[RPBE+D3] Al2GaP2As (space group Imm2), (010) surface, 5.9 Å film: electron affinity (EA) = 4.83 eV
[rSCAN] Si₂GeN₄ (010) surface (space group P2₁/m, no. 11), film 7.5 angstroms in thickness: electron affinity (EA) = 4.91 eV
[HSE06] anatase-type tin(IV) oxide (001) surface, film 5.2 angstroms in thickness (remark: doubtful: the step to a band edge, which was taken from another method's bands, may not hold here): electron affinity (EA) = 6.72 eV [lab value: SnO2 (P42/mnm): electron affinity 4.9 eV]
[PBE] BN, Al substituting for B in a sheet, 1 in 16 (remark: doubtful): electron affinity (EA) = 2.03 eV
[HSE06] GaAl₂P₃ (112̄0) surface (space group P3m1, no. 156), film 9.7 angstroms in thickness: electron affinity (EA) = 4.43 eV
[PBEsol] zinc-blende ZnSe (space group F-43m), (110) surface, 11.9 Å film: electron affinity (EA) = 3.96 eV [lab value: electron affinity 4.12 eV ((110) face, photoemission ionisation energy minus band gap)]
[PBE0@PBE] rutile GeO2 (space group P42/mnm), (001) surface, 8.7 Å film: electron affinity (EA) = 5.69 eV
[PBE+D3(BJ)] ordered In₀.₅Ga₀.₅Se (space group P3̄m1, no. 164), 2D sheet, 3 ML (remark: doubtful): electron affinity (EA) = 4.69 eV
[HSE06@PBE] GaAlAs2 (space group Pmn21), (100) surface, 10.1 Å film: electron affinity (EA) = 4.09 eV
[LDA] LaYSc₂O₆ (010) surface (space group Cm, no. 8), film 3.5 angstroms in thickness: electron affinity (EA) = 2.71 eV
[HSE06@PBE] Mg3ZnCd2Te6 (space group Cm), (010) surface, 13.6 Å film: electron affinity (EA) = 3.45 eV
[AM05] Cd₂ZnS₂Se (112̄0) surface (space group P3m1, no. 156), film 6.2 angstroms in thickness: electron affinity (EA) = 3.63 eV
[PBE+D3(BJ)] Bi₂Te₂Se (space group R3̄m, no. 166), 2D sheet, 3 ML: electron affinity (EA) = 4.62 eV
[r2SCAN] ordered Ge₀.₅Si₀.₅O₂ (010) surface (space group Cmmm, no. 65), film 12.3 angstroms in thickness: electron affinity (EA) = 5.09 eV
[PBEsol] Ag2CO3 (space group P21/m), (001) surface, 9.8 Å film: electron affinity (EA) = 5.00 eV
[PBEsol] KSnAs (101̄0) surface (space group P6₃mc, no. 186), film 7.1 angstroms in thickness: electron affinity (EA) = 2.78 eV
[HSE06@PBE] CsGaS2-mC16 (space group C2/c), (001) surface, 16.6 Å film: electron affinity (EA) = 2.31 eV
[HSE06+D3(BJ)] rock-salt CsCl (space group Fm-3m), (110) surface, 17.5 Å film: electron affinity (EA) = 1.08 eV
[PBE] ordered InSe₀.₅S₀.₅ (100) surface (space group Pmn2₁, no. 31), film 8.2 angstroms in thickness: electron affinity (EA) = 4.39 eV
[WC] SnGeSi₄ (010) surface (space group Imm2, no. 44), 12.0 Å film with H-terminated surfaces: electron affinity (EA) = 3.70 eV
[PBE] gallium monotelluride, neutral tellurium-on-gallium antisite defect (Te_Ga) (site 2 of 3) in a sheet, supercell of 36 atoms (remark: doubtful): electron affinity (EA) = 4.28 eV
[PW91] ferroelectric orthorhombic hafnium(IV) oxide (100) surface, film 7.9 angstroms in thickness: electron affinity (EA) = 2.98 eV [lab value: HfO2 (phase not stated): electron affinity 2.7 eV]
[TPSS] SnPtSe4, sheet: electron affinity (EA) = 4.56 eV
[PBE] SC16 gallium monoarsenide (001) surface, film 3.5 angstroms in thickness: electron affinity (EA) = 3.78 eV [lab value: GaAs (F-43m): electron affinity 4.07 eV (p-type)]